Simulation summary

Task: estimate the RPBE result for the (111) surface of SrBi3 in Pm-3m.
Answer: hydrogen adsorption energy calculated with the RPBE functional 0.59 eV, ΔE_OH* (RPBE) -0.06 eV and difference in adsorption energy (H minus OH) calculated with the RPBE functional 0.65 eV

Task: estimate the DFT (r2SCAN) result for Y3Zr2N4 in #164.
Answer: maximum local magnetic moment 0.12 Bohr magnetons, volume magnetization μ_0M 0.00 T and modulus of the electron spin polarization P(E_F) 0.00 %

Task: estimate the DFT (r2SCAN) result for a (01-12)-oriented surface of Cu2Al3 in #164.
Answer: surface energy per unit area 1.09 J m⁻²

Task: estimate the DD-RSH-CAM with spin-orbit coupling result for Cd4Te2SeS in #121.
Answer: computed bandgap energy 1.53 eV

Q: What does r²SCAN+rVV10 give for the (0001) surface of NbSeS in P-3m1?
A: The surface energy per unit area is 0.18 J m⁻².

Task: estimate the DFT (r2SCAN) result for a dilute Bi solute in Ni7PtSi8 in P-1.
Answer: Bi solution energy E_sol 2.26 eV, E_sol(Bi) at the solubility limit 2.26 eV and change in supercell volume due to one Bi atom 13.4 Å3

Task: estimate the DFT (r2SCAN) result for a (0001)-oriented surface of BaThPd2P2 in #194.
Answer: r2SCAN E_ads(H2S, molecular) -0.74 eV

Task: estimate the DFT (r2SCAN) result for a He_i center in Hg2SnSiP4 in #82.
Answer: binding energy for single-He insertion -0.82 eV, V(host + one He atom) − V(host) 4.8 Å3 and net cell magnetic moment change ΔM for one added He atom 0.00 Bohr magnetons

Q: What does the study of doping limits (r²SCAN+rVV10, against HSE06's band edges) give for AlSiSe in R-3m?
A: The p-type doping limit above the VBM is -0.61 eV.

Task: estimate the r²SCAN+rVV10 result for a (112)-oriented surface of GdRuIn5 in #123.
Answer: workfunction 4.23 eV

Task: estimate the DFT (PBEsol) result for Mg5Ta3N8 in #166.
Answer: bulk modulus B 207 GPa

In the lab, BPO4 (I-4) shows a density of 2.802 g/cm³ (high-cristobalite type, X-ray density).
Q: What does DFT (r2SCAN) give for cristobalite-like BPO4?
A: The crystal density is 2.79 g/cm^3, the energy above the convex hull of competing phases is -185 meV atom⁻¹ and the atomisation energy per atom is 5.97 eV per atom.

Q: What does r²SCAN+rVV10 give for a (331)-oriented surface of Cu7Au in #225?
A: The surface energy per unit area is 1.92 J m⁻².

Q: What does hybrid DFT (HSE06) give for ScInS3 in #36?
A: The magnetic moment per atom is 0.00 μB/atom.

Task: estimate the DFT (r2SCAN) result for a (101)-oriented surface of SrPd2Tl2 in #62.
Answer: surface energy per unit area 0.69 J m⁻²

Q: What does DFT (r2SCAN) give for a C_i center in Zr4InN2 in #63?
A: The binding energy for single-C insertion is -0.91 eV, the V(host + one C atom) − V(host) is 6.1 Å3 and the net cell magnetic moment change ΔM for one added C atom is 0.00 Bohr magnetons.

Q: What does DFT (r2SCAN) give for double perovskite Pb2MgTeO6 in #225?
A: The E_form is -1.61 eV per atom.

Experimentally, CdTiO3 (R-3) has a band gap of 3.98 eV (film, 125.07 nm, UV-Vis transmission) and a band gap of 4.03 eV (film, 174.85 nm, UV-Vis transmission).
Task: estimate the hybrid DFT (HSE06) result for rhombohedral CdTiO3.
Answer: computed minimum direct band gap 4.76 eV and computed E_g (with SOC) 4.66 eV

Q: What does DFT (r2SCAN) give for a (10-11)-oriented surface of YWN2 in #194?
A: The surface energy per unit area is 0.77 J m⁻².

Task: estimate the r²SCAN+U result for GaCrO3 in #148.
Answer: E_form -2.26 eV per atom

Q: What does DFT (r2SCAN) give for a (11-23)-oriented surface of Zr2Zn3Ga in #166?
A: The workfunction is 3.96 eV.

Task: estimate the r²SCAN+rVV10 result for Bi7PtSb24S48 in #1.
Answer: E_form -0.31 eV per atom

Task: estimate the DFT (r2SCAN) result for the (0001) surface of Nb2Ni3Ga in P63/mmc.
Answer: surface energy per unit area 2.17 J m⁻²

Task: estimate the hybrid DFT (HSE06) result for MgZrN2 in #166.
Answer: magnetic moment per atom 0.00 μB/atom

As measured, YCuOSe (P4/nmm) has an optical gap of 2.58 eV (polycrystal, bulk).
Task: estimate the PBE0 result for YCuOSe in #129.
Answer: computed bandgap energy 3.08 eV

Q: What does DFT (r2SCAN) give for V2Al5Ge5 in #63?
A: The E_form is -0.15 eV per atom.

Task: estimate the r²SCANh result for Sr7Mg16MnP16 in Cm (remark: the magnetic order is undecided).
Answer: magnetic moment per atom 0.00 μB/atom

Q: What does DFT (r2SCAN) give for a (012)-oriented surface of BaLaCuS3 in #62?
A: The surface energy per unit area is 0.60 J m⁻².

Task: estimate the r²SCAN+rVV10 result for AuSb15Si16Te48 in #1.
Answer: crystal density 5.54 g/cm^3, energy above the convex hull of competing phases 8 meV atom⁻¹, atomisation energy per atom 3.16 eV per atom and N(E_F) 0.13 per eV per atom

Task: estimate the a hydrogen-like model (on r²SCAN+rVV10's band mass) result for interstitial Ag in GeAs2Se4 in R-3m (remark: a hydrogen-like estimate).
Answer: depth of the donor charge transition level from the CBM 0.00 eV and ionisation energy of the defect's deepest level with respect to the closer band edge 0.00 eV

Q: What does an optimally tuned hybrid (PBE-based, with a spin-orbit correction) give for NaLi2Sb in #225?
A: The computed difference between the minimum direct gap and the fundamental gap with the optimally tuned hybrid functional is 1.33 eV.

Q: What does DFT (r2SCAN) give for Gd7YNb8O32 in #5?
A: The modulus of elasticity in shear is 60 GPa and the Young's modulus (Y) is 158 GPa.